First-principles data

GaAlP2 (P2/m, no. 10) by PBEsol → cell volume per atom 20.6 Å^3/atom
B11 TiAg (P4/nmm, no. 129), +2.4% [110] uniaxial strain by EAM (force field) → cell volume per atom 17.8 Å^3/atom [expt.: unstrained TiAg (P4/mmm): volume = 17.17 Å³/atom (diffraction)]
Y2ZnIn (Fm-3m), +1.5% biaxial strain in the (110) plane by HSE06 → cell volume per atom 25.4 Å^3/atom
BeHgGeTe4 (I-4) by HSE06 → cell volume per atom 30.4 Å^3/atom
Rb4BiAsSb4 (Fmm2, no. 42) by r2SCAN → cell volume per atom 43.0 Å^3/atom
Sr6ZrO8 (Fm-3m, no. 225), +3% [111] uniaxial strain by PBEsol → cell volume per atom 17.3 Å^3/atom
KS (Immm, no. 71) by PET-OMat-S+D3(BJ) (machine-learned potential) → cell volume per atom 31.7 Å^3/atom
rhombohedral BaBiO3 (R-3, no. 148) by rMS-RPBEl → cell volume per atom 17.1 Å^3/atom [expt.: volume = 16.58 Å³/atom (diffraction)]
NiPd5 (P-62m, no. 189) by PBEsol (remark: doubtful: two programs disagree under PBEsol) → cell volume per atom 14.0 Å^3/atom
Ga2SeS (R3m, no. 160), -1% [1-100] uniaxial strain by LDA → cell volume per atom 22.0 Å^3/atom
CaAg5In (I-4m2) by BEEF-vdW → cell volume per atom 21.7 Å^3/atom
CaRh2TlPb (I4mm, no. 107), 5 GPa by r2SCAN+rVV10+SOC → cell volume per atom 21.1 Å^3/atom
Ag2Al2SSe3 (C2, no. 5), +2.4% [100] uniaxial strain by LDA → cell volume per atom 22.6 Å^3/atom
Mg2Zn2SSe3 (P3m1, no. 156) by HSE06 → cell volume per atom 23.9 Å^3/atom
Hg4SiGe3Te4 (P3m1, no. 156), (0001)-plane biaxial strain: -1.5% by PBEsol → cell volume per atom 25.0 Å^3/atom
MoSiGe (P3_212, no. 153) by LDA → cell volume per atom 13.8 Å^3/atom
MgZr3N (Pm-3m, no. 221) by r2SCAN → cell volume per atom 18.5 Å^3/atom
InGa3N2As2 (P3m1) by PBEsol → cell volume per atom 17.6 Å^3/atom
ω-Nb (P6/mmm, no. 191), +3% [1-100] uniaxial strain by r2SCAN+rVV10 → cell volume per atom 18.8 Å^3/atom [expt.: unstrained Nb (Im-3m): volume = 18.07 Å³/atom (diffraction)]
MoWO5 (I4mm) by r2SCAN → cell volume per atom 17.6 Å^3/atom
Mg2ScPd3 (P4/mmm, no. 123), +1.5% [110] uniaxial strain by rev-vdW-DF2 → cell volume per atom 16.9 Å^3/atom
Na3Sr3AsSb2 (P-62m), at 1.5 GPa by r2SCAN+SOC → cell volume per atom 29.2 Å^3/atom
Y3PdIn2 (P-3m1, no. 164) by PBEsol → cell volume per atom 24.1 Å^3/atom
HgZn4Te5 (P3m1) by r2SCAN → cell volume per atom 29.9 Å^3/atom
In2NAs (Pmc2_1, no. 26) by WC → cell volume per atom 21.4 Å^3/atom
PbSi3 (P-6m2) by PBEsol → cell volume per atom 24.1 Å^3/atom
SnSi3 (Pmma), -2% uniaxial strain along [001] by GFN1-xTB (tight binding) → cell volume per atom 24.2 Å^3/atom
RbMoTeO6 (P312, no. 149), -1% [0001] uniaxial strain by OFR2 → cell volume per atom 16.5 Å^3/atom
In4GaAl3P8 (I-4m2, no. 119) by PET-MAD-S 1.6+D3(BJ) (machine-learned potential) → cell volume per atom 22.6 Å^3/atom
Ga3Al2P3Sb2 (Imm2) by r2SCAN+D3(BJ) → cell volume per atom 23.2 Å^3/atom
Au5Ag (P4/mmm, no. 123) by r2SCAN+rVV10 → cell volume per atom 17.2 Å^3/atom
Al3Rh2 (P-3m1, no. 164) by AM05 → cell volume per atom 15.3 Å^3/atom